DFT results

Crystal  Symmetry  Case  measured  Method  Remark  Volume per atom [A^3/atom]
RuNiAl2  Cmmm  -  -  vdW-DF-cx  -  12.6
PtAl4  Ccce  -  -  DFT-LDA  -  17.1
wurtzite CdTe  P63mc  -1% biaxial strain in the (11-20) plane  unstrained CdTe (F-43m): volume = 34.01 Å³/atom (diffraction)  DFT (PBEsol)  -  33.9
Ag3Cu3Sn2  Amm2  (010)-plane biaxial strain: -2%  -  PET-OMat-S (machine-learned potential)  -  17.0
Y3Au3Sb4  I-43d  -1.2% biaxial strain in the (001) plane  unstrained Y3Au3Sb4 (I-43d): volume = 23.66 Å³/atom (diffraction)  DFT (PBEsol)  -  23.2
FePt2Au  P4/mmm  -  -  DFT (PBEsol)  not the ground state  14.8
CuAu-type Ga0.5In0.5As  -  (001)-plane biaxial strain: -1%  -  PET-OMat-S (machine-learned potential)  -  26.4
Sr2CuO4  I4/mmm  -  -  vdW-DF  -  14.1
LaYO3  P3m1  -  -  PW91  -  15.2
Sc2AgAl  F-43m  -  -  SCAN  -  19.3
Pb2CGe  R3m  -  -  DFT (PBE)  -  22.5
delafossite CuTaN2  R-3m  (10-10)-plane biaxial strain: -1.6%  unstrained CuTaN2 (R-3m): volume = 12.38 Å³/atom (293 K, diffraction)  DFT (PBE)  -  12.4
ordered Mg0.5Zn0.5O  P3m1  ε_[0001] = +2%, uniaxial  -  rigid-ion Morse (force field)  -  11.9
Ge2Bi2Se2Te3  Cm  -  -  DFT (PBEsol)  -  29.3
TlAuAs2  P4/mmm  -  -  PET-MAD-S 1.6 (machine-learned potential)  -  23.2
Cs2ZrI6  Fm-3m  -  -  DFT-LDA  -  39.9